Simulation summary

Q: What does r2SCAN give for PtSi2 (Pa-3)?
A: The crystal density is 8.21 g/cc, the energy relative to competing phases is 202 meV atom⁻¹, the cohesion energy is 5.26 eV per atom and the density of states at the Fermi level is 0.52 per eV per atom.

Q: What does r2SCAN give for LaCoN2 (P4/nmm)?
A: The maximum on-site magnetic moment is 1.85 μ_B, the magnetization is 0.00 T, the unsigned degree of spin polarisation at E_F is 0.00 % and the energy change from FM to the most stable non-FM ordering is -70 meV per magnetic atom.

Q: What does r2SCAN+rVV10 give for the (30-31) BaSn3 surface (P6_3/mmc)?
A: The workfunction is 3.1 eV.

Q: What does r2SCAN give for Cr3Fe (P4/mmm) (remark: the magnetic order is undecided)?
A: The magnetic moment is 0.5 Bohr magnetons per atom.

Task: estimate the r2SCAN result for Ni7Pd5 (C2/m).
Answer: magnetic moment 0.6 Bohr magnetons per atom

Task: estimate the r2SCAN result for Ti2Ga2O (R-3m).
Answer: crystal density 6.10 g/cc, energy relative to competing phases 229 meV atom⁻¹, cohesion energy 4.77 eV per atom and density of states at the Fermi level 0.71 per eV per atom

Task: estimate the r2SCAN result for La2ScZrSnSiN (C2/m) (remark: the magnetic order is undecided).
Answer: magnetic moment 0.2 Bohr magnetons per atom

Task: estimate the HSE06 result for BaZnAlF7 (C2/c).
Answer: calculated band gap 8.0 eV

Task: estimate the PBEsol result for Ba2Zr2Al7Bi (P-3m1).
Answer: magnetic moment 0.0 Bohr magnetons per atom

Q: What does r2SCAN+rVV10 give for La2In5Te2 (I4/mmm)?
A: The volume is 30 A^3/atom.

Q: What does HSE06 give for KIr(SO4)2 (C2/m)?
A: The calculated minimum direct energy gap is 3.78 eV, the calculated E_g^SOC is 3.76 eV, the crystal density is 4.21 g/cc and the energy relative to competing phases is -27 meV atom⁻¹.

Task: estimate the r2SCAN result for BaPtAl (P2_13).
Answer: magnetic moment 0.0 Bohr magnetons per atom

Task: estimate the r2SCAN result for Co2Ni2BeSi3 (Pn-3m).
Answer: maximum on-site magnetic moment 0.79 μ_B, magnetization 0.00 T, unsigned degree of spin polarisation at E_F 0.00 % and energy change from FM to the most stable non-FM ordering -24 meV per magnetic atom

Q: What does r2SCAN give for V2Bi (I4/mmm)?
A: The crystal density is 8.33 g/cc, the cohesion energy is 3.85 eV per atom and the density of states at the Fermi level is 0.481 per eV per atom.

Q: What does a hybrid's calculation of manganese's light (HSE06 ΔSCF on r2SCAN+U's structure, scaled to measurement) give for MgZn4Se5 (Pmn2_1) (ion: Mn2+)?
A: The Mn²⁺ emission energy is 1.76 eV.

Task: estimate the RPBE result for the (100) PdAsSe surface (P2_13).
Answer: hydrogen adsorption energy calculated with the RPBE functional 0.17 eV